According to DFT (LDA), 4H-CGe (-2% isotropic strain within the (0001) plane) has a volume of 11.0 Å³/atom.

When InAs (F-43m) is measured, the volume is 27.79 Å³/atom (diffraction). According to PET-MAD-S 1.6 (machine-learned potential), rock-salt InAs (space group Fm-3m) has a volume of 23.0 Å³/atom.

In the lab, CO2 (Pa-3) shows a volume of 14.82 Å³/atom (150 K, diffraction). At the DFT (r2SCAN) level, CO2 (space group C2/c) shows a volume of 6.9 Å³/atom.

Experimentally, unstrained K2NiAs2 (Cmcm) has a volume of 26.32 Å³/atom (diffraction). According to PET-OMat-S+D3(BJ) (machine-learned potential), K2NiAs2 (space group Cmcm) (+1.2% biaxial strain in the (100) plane) has a volume of 25.4 Å³/atom.